Simulation summary

Ti3Al2Sn (Cmmm)
functional: r²SCAN
volume dependence of the magnetic moment, ∂ln m/∂ln V: 7.11
B: 113 GPa

tetragonal CrMn$_{2}$Fe$_{5}$ (I4/mmm, tetragonal)
functional: r²SCAN
Drude plasma energy ħΩ_p: 3.89 eV
rms Fermi velocity ⟨v_F²⟩^(1/2): 3.07 ×10⁵ m/s
ρλ: 12.0 ×10⁻¹⁶ Ω m²
ħω_p,min: 3.72 eV
largest principal plasma frequency: 3.97 eV
ρ$_{0λ}$ along the best axis: 11.5 ×10⁻¹⁶ Ω m²

Rb2AgCaF6 (P4/mmm)
functional: r²SCAN
average on-site plus induced spin moment μ$_{s}$ per Ag: 0.96 μ_B

C4H8N2O (P21/c)
functional: r2SCAN+rVV10
E(VB) − E(VB−1): 0.00 eV

orthorhombic Ag$_{2}$GaSnTe$_{4}$ (Fmm2, orthorhombic)
functional: r2SCAN+rVV10
elastic stiffness constant C$_{11}$: 47.2 GPa
elastic stiffness constant C$_{12}$: 34.9 GPa
elastic stiffness constant C$_{13}$: 29.2 GPa
elastic stiffness constant C$_{22}$: 73.5 GPa
elastic stiffness constant C$_{23}$: 45.9 GPa
elastic stiffness constant C$_{33}$: 46.3 GPa

β-SbO$_{2}$
functional: r²SCAN
computed dE_g^dir/d ln V: -5.65 eV
B: 95.4 GPa
measured: bulk modulus = 105 GPa (powder, 296 K, synchrotron XRD in a diamond anvil cell)

orthorhombic Sr$_{5}$Ag$_{2}$Ga$_{2}$ (Cmce, orthorhombic)
functional: r²SCAN
ρλ figure of merit along the worst transport axis: 45.2 ×10⁻¹⁶ Ω m²

tetragonal Y$_{2}$RhGe$_{2}$ (P4/mbm, tetragonal)
functional: r²SCAN
Y 4d partial density of states at the Fermi level per eV per Y atom: 0.65
Rh 4d partial density of states at the Fermi level per eV per Rh atom: 0.37
Ge 4s partial density of states at the Fermi level per eV per Ge atom: 0.013
Ge 4p partial density of states at the Fermi level per eV per Ge atom: 0.15

wurtzite CuI (P6$_{3}$mc, hexagonal)
functional: r2SCAN+rVV10
electron mass m* in the basal (ab) plane: 0.20 m0
electron m* (∥ c): 0.17 m0
measured: CuI (F-43m): electron mass = 0.33 m_e, electron mass = 0.33 m_e (weighted average over directions)

Nd6CdSi2S14 (P3)
functional: r²SCAN
electron band mass: 0.90 m0

SnVF5 (Immm)
functional: r2SCAN+U
electron DOS mass m$_{de}$: 19 m0
conduction band effective density of states N$_{c}$ at 300 K: 2.1e+21 cm^-3
separation between the lowest conduction band and the next one of the same spin: 1.03 eV
hole density-of-states effective mass: 30 m0
effective density of states at the valence band edge at 300 K: 4.2e+21 cm^-3
splitting between the top valence band and the next same-spin band: 0.05 eV

tetragonal La$_{2}$NiCu$_{3}$Sb$_{4}$ (P-4m2, tetragonal)
functional: r²SCAN
ΔE$_{f}$: -0.61 eV per atom

tetragonal LaNi$_{2}$AsP (P4/nmm, tetragonal)
functional: r²SCAN
rigidity modulus: 67.6 GPa
Young's modulus (Y): 173 GPa
Poisson's ratio ν: 0.28
ρ: 7.44 g cm⁻³
B: 133 GPa
A$_{U}$: 0.29

GdNbO4 (I41/a)
functional: r2SCAN shifted to the HSE06 gap
n$_{⊥c}$ (λ = 589 nm): 2.18
refractive index along the c axis at 589 nm: 2.09

monoclinic Cu$_{2}$MgSiSeS$_{3}$ (Cm, monoclinic)
functional: r²SCAN
zz component of the Cu electric-field-gradient tensor in its principal axis system: 1.47 ×10²¹ V/m²
Cu quadrupolar asymmetry parameter η$_{Q}$: 0.49
magnitude of the Cu quadrupole coupling constant: 7.82 MHz
highest nuclear quadrupole resonance frequency of copper: 4.06 MHz
zz component of the Mg electric-field-gradient tensor in its principal axis system: 1.31 ×10²¹ V/m²
Mg quadrupolar asymmetry parameter η$_{Q}$: 0.21

rhombohedral Ag$_{2}$ZrBr$_{6}$ (R-3, rhombohedral)
functional: r2SCAN+rVV10
hole effective mass in the ab plane: 2.3 m0
hole eff. mass (c direction): 8.9 m0